First-principles data

## MnSc2S2Se2 (P1)
SevenNet-l3i5 (machine-learned potential) results
bulk modulus: 25 GPa

## RhCoAl2 (Fm-3m)
PET-OMAD-S (machine-learned potential) results
bulk modulus: 187 GPa

## K2SrSnTe4 (I-42m)
PBEsol results
bulk modulus: 18 GPa

## Sc2Ti3Ir (R-3m)
PBEsol results
bulk modulus: 116 GPa

## In2AlBSb4 (P-42m)
PET-MAD-S 1.6 (machine-learned potential) results
bulk modulus: 55 GPa

## MgScCu2Ga2 (P-3m1)
PBEsol results
bulk modulus: 85 GPa

## ordered In0.25Al0.75P0.75Sb0.25 (P3m1)
PBEsol results
bulk modulus: 71 GPa

## BaPbHgO2Br2 (Cm)
SevenNet-l3i5 (machine-learned potential) results
bulk modulus: 27 GPa

## NbZnCu4 (F-43m)
PBEsol results
bulk modulus: 168 GPa

## Zr3Nb5Pd2 (Amm2)
PBEsol results
bulk modulus: 152 GPa

## trigonal BaSi2, at 0.5 GPa
r2SCAN results
bulk modulus: 57 GPa
experimental value: BaSi2 (Pnma): bulk modulus 27.94 GPa (powder, high-pressure X-ray diffraction)

## Li4CuNCl2 (Immm)
MACE-MPA-0+D3(BJ) (machine-learned potential) results
bulk modulus: 39 GPa

## Ni9Ga2Ge (P-3m1)
PET-OMat-S (machine-learned potential) results
bulk modulus: 183 GPa

## InSiTe2S (C2)
rVV10 results
bulk modulus: 29 GPa

## CdP2 (I4122)
r2SCAN results
bulk modulus: 53 GPa

## Al2NP (R3m)
vdW-DF-C09 results
bulk modulus: 109 GPa

## PtPdCo4 (F-43m)
PBEsol results
bulk modulus: 230 GPa

## CuIn2PS2 (I-4m2)
PBEsol results
bulk modulus: 72 GPa

## Rb2CaPbO4 (P2/m)
PBEsol results
bulk modulus: 74 GPa

## Ti2W3CN4 (P3m1)
PBEsol results
bulk modulus: 350 GPa

## La2ScInO (P4/mmm)
PBEsol results
bulk modulus: 78 GPa

## TlGaSSe (P63mc)
HSE06+D3(BJ) results
bulk modulus: 36 GPa

## Ag2Hg2Sc2TeS5 (P1)
PBEsol results
bulk modulus: 55 GPa

## CdZn5S3Se3 (P3m1)
Stillinger-Weber (force field) results
bulk modulus: 74 GPa

## Ti3Ge (Pm-3m)
PET-MAD-S 1.6 (machine-learned potential) results
bulk modulus: 99 GPa

## Mg2AgAu4 (I4/mmm)
PBEsol results
bulk modulus: 109 GPa

## CsTlBa2Br6 (R3)
PET-OMat-S (machine-learned potential) results
bulk modulus: 14 GPa

## ordered Al0.8Ga0.2Sb0.8As0.2 (Imm2)
PBEsol results
bulk modulus: 56 GPa

## Bi3SbSe2Te4 (Pm)
PET-OMAD-S+D3(BJ) (machine-learned potential) results
bulk modulus: 45 GPa

## PbGe3O8 (P2/m)
PET-MAD-S 1.6 (machine-learned potential) results
bulk modulus: 207 GPa

## ordered Mg0.5Cd0.5Se0.75S0.25 (Imm2)
PBEsol results
bulk modulus: 71 GPa

## Ac4N2Se3 (C2/m)
r2SCAN results
bulk modulus: 37 GPa